Simulation summary

Task: estimate the LDA result for HfZrS2Se2 (space group P-3m1) (ε_[1-100] = +3%, uniaxial) (remark: without LO-TO splitting).
Answer: highest-frequency Γ mode without LO–TO splitting 323 1/cm

Q: What does PBE give for alpha-alane (AlH3) (uniaxial [0001] strain of +2%, laterally clamped) (remark: without LO-TO splitting)?
A: The highest-frequency Γ mode without LO–TO splitting is 1963 1/cm.

Task: estimate the MACE-MPA-0 (machine-learned potential) result for SrInGe (space group Pnma) (remark: without LO-TO splitting).
Answer: highest-frequency Γ mode without LO–TO splitting 136 1/cm

Q: What does rev-vdW-DF2 give for lead(II) oxide (space group Pmn21) (lattice parameters set to SnO values) (remark: without LO-TO splitting)?
A: The highest-frequency Γ mode without LO–TO splitting is 412 1/cm.

Q: What does r2SCAN give for a 2D sheet of InGaS2 (remark: without LO-TO splitting)?
A: The highest-frequency Γ mode without LO–TO splitting is 334 1/cm.

Q: What does PET-MAD-S 1.6+D3(BJ) (machine-learned potential) give for SnSi6C7 (space group R3m) (remark: without LO-TO splitting)?
A: The highest-frequency Γ mode without LO–TO splitting is 929 1/cm.

Task: estimate the PET-OMat-S (machine-learned potential) result for trigonal selenium (remark: without LO-TO splitting).
Answer: highest-frequency Γ mode without LO–TO splitting 227 1/cm
When it is measured, the highest zone-centre phonon is 237 cm⁻¹ (trigonal selenium, single crystal, A1, Raman).

Q: What does PBE+D3(BJ) give for AuGaF4 (space group Cmmm) (remark: without LO-TO splitting)?
A: The highest-frequency Γ mode without LO–TO splitting is 510 1/cm.

Q: What does PET-MAD-S 1.6 (machine-learned potential) give for alpha-aluminum oxide (space group R-3c) (remark: without LO-TO splitting)?
A: The highest-frequency Γ mode without LO–TO splitting is 745 1/cm.
As measured, it has a highest zone-centre phonon of 751 cm⁻¹ (corundum, ceramic, Raman backscattering).

Task: estimate the SevenNet-l3i5 (machine-learned potential) result for AuNiSn2 (space group P3m1) (remark: without LO-TO splitting).
Answer: highest-frequency Γ mode without LO–TO splitting 232 1/cm

Q: What does PET-OMat-S (machine-learned potential) give for TiAl3 (space group Cmmm) (remark: without LO-TO splitting)?
A: The highest-frequency Γ mode without LO–TO splitting is 368 1/cm.

Q: What does PBEsol give for Al2PSb (space group R3m) (remark: without LO-TO splitting)?
A: The highest-frequency Γ mode without LO–TO splitting is 414 1/cm.

Task: estimate the MACE-MPA-0 (machine-learned potential) result for RuPdIrSi6 (space group P3m1) (remark: without LO-TO splitting).
Answer: highest-frequency Γ mode without LO–TO splitting 324 1/cm

Task: estimate the PBEsol result for GeSi3O8 (space group Immm) (shear strain of +2.25% between the [010] and [100] directions) (remark: without LO-TO splitting).
Answer: highest-frequency Γ mode without LO–TO splitting 904 1/cm

Q: What does PBE give for titanium dioxide (space group P42/mnm) (lattice parameters set to SnO2 values) (remark: without LO-TO splitting)?
A: The highest-frequency Γ mode without LO–TO splitting is 602 1/cm.
Measurements on unstrained TiO2 (rutile, P42/mnm) find a highest zone-centre phonon of 826 cm⁻¹ (Raman-active B2g mode).

Q: What does MACE-MPA-0 (machine-learned potential) give for Ni4SiGe3 (space group I4mm) (remark: without LO-TO splitting)?
A: The highest-frequency Γ mode without LO–TO splitting is 336 1/cm.